With DFT-PBEsol, we obtain for VTe in Cmcm a volume per atom of 20.7 Å³/atom. Measurements on VTe (P63/mmc) find a volume of 20.61 Å³/atom (diffraction). Calculations on Mg2CdZnS4 in Cm, #8 with DFT-PBEsol yield a hole effective mass (harmonic mean over directions) of 0.458 mₑ.